Simulation summary

We ran r2SCAN+D3(BJ) on W₂MoS₄Te₂ [Cm, no. 8] (under uniaxial strain of +2% in the [010] direction) and found that its unit-cell edge length a is 16.93 Å, its cell length b is 3.354 Å, its unit-cell edge length c is 6.797 Å, its ρ is 7.582 g cm⁻³, its mean distance to the closest neighbouring atom is 2.469 Å and its shortest Te–X distance (X in the first shell) is 2.693 Å. When PtCo₂PdNi₄ intermetallic [Pmmm, no. 47] is calculated with GGA-PBEsol, the unit-cell edge length a is 3.587 Å, the cell length b is 3.608 Å, the unit-cell edge length c is 7.179 Å, the ρ is 11.69 g cm⁻³, the mean distance to the closest neighbouring atom is 2.537 Å and the shortest Ni–X distance (X in the first shell) is 2.536 Å. When the scandium yttrium nitride Sc₃YN₂ [P6₃/mmc, no. 194] (P = 2 GPa) is calculated with r²SCAN, the unit-cell edge length a is 3.226 Å, the unit-cell edge length c is 22.06 Å, the ρ is 4.205 g cm⁻³, the mean distance to the closest neighbouring atom is 2.385 Å, the shortest Sc–X distance (X in the first shell) is 2.199 Å and the distance from scandium to the furthest atom in its first coordination sphere is 2.288 Å. When the strontium iron selenide SrFe₂Se₄ [I4/m, no. 87] ((001) in-plane biaxial strain of +2.4%) is calculated with GGA-PBEsol, the unit-cell edge length a is 7.744 Å, the unit-cell edge length c is 5.140 Å, the ρ is 5.552 g cm⁻³, the mean distance to the closest neighbouring atom is 2.393 Å, the shortest Se–X distance (X in the first shell) is 2.242 Å and the distance from selenium to the furthest atom in its first coordination sphere is 2.242 Å. When C₂N₂S₂Se [Pnma, no. 62] is calculated with r2SCAN+D3(BJ), the unit-cell edge length a is 9.652 Å, the cell length b is 12.91 Å, the unit-cell edge length c is 4.314 Å, the ρ is 2.410 g cm⁻³, the mean distance to the closest neighbouring atom is 1.462 Å and the shortest N–X distance (X in the first shell) is 1.163 Å. In the lab, it shows a = 9.87, b = 13.03, c = 4.44 Å (diffraction, on the paper's own axes). When Ni₈AuInSn₂ intermetallic [P3m1, no. 156] is calculated with r²SCAN, the unit-cell edge length a is 4.167 Å, the unit-cell edge length c is 10.72 Å, the ρ is 10.49 g cm⁻³, the mean distance to the closest neighbouring atom is 2.522 Å, the shortest In–X distance (X in the first shell) is 2.679 Å and the distance from indium to the furthest atom in its first coordination sphere is 3.146 Å. We ran r²SCAN on Sr₄Al₂Ge₂AsP [Pm, no. 6] and found that its unit-cell edge length a is 7.612 Å, its cell length b is 4.271 Å, its unit-cell edge length c is 9.445 Å, its ρ is 3.714 g cm⁻³, its mean distance to the closest neighbouring atom is 2.634 Å and its interaxial angle β in the conventional cell is 107.3 deg. When the barium scandium lead oxide Ba₆ScPbO₂ [I4/mmm, no. 139] is calculated with r²SCAN, the unit-cell edge length a is 7.819 Å, the unit-cell edge length c is 11.03 Å, the ρ is 5.459 g cm⁻³ and the mean distance to the closest neighbouring atom is 2.989 Å. When Nb₂AlGa intermetallic [P2/c, no. 13] is calculated with r²SCAN, the unit-cell edge length a is 5.180 Å, the cell length b is 5.177 Å, the unit-cell edge length c is 10.28 Å, the ρ is 7.031 g cm⁻³, the mean distance to the closest neighbouring atom is 2.537 Å and the interaxial angle β in the conventional cell is 104.6 deg. We ran r²SCAN on Ga₇As₆Sb [R3m, no. 160] ((0001) in-plane biaxial strain of +1%) and found that its unit-cell edge length a is 4.097 Å, its unit-cell edge length c is 69.27 Å, its ρ is 5.242 g cm⁻³, its mean distance to the closest neighbouring atom is 2.467 Å, its shortest As–X distance (X in the first shell) is 2.446 Å and its distance from arsenic to the furthest atom in its first coordination sphere is 2.493 Å. When Ti3Ni4Ge4 [Immm] (-1% biaxial strain in the (001) plane) is calculated with r²SCAN, the unit-cell edge length a is 3.740 Å, the cell length b is 6.370 Å, the unit-cell edge length c is 12.49 Å, the ρ is 7.469 g cm⁻³, the mean distance to the closest neighbouring atom is 2.417 Å and the shortest Ti–X distance (X in the first shell) is 2.659 Å. We ran r²SCAN on Zn5S3Se2 [R3m] (-2.25% uniaxial strain along [0001]) and found that its unit-cell edge length a is 3.906 Å, its unit-cell edge length c is 46.65 Å, its ρ is 4.695 g cm⁻³, its mean distance to the closest neighbouring atom is 2.348 Å, its shortest Se–X distance (X in the first shell) is 2.407 Å and its distance from selenium to the furthest atom in its first coordination sphere is 2.434 Å.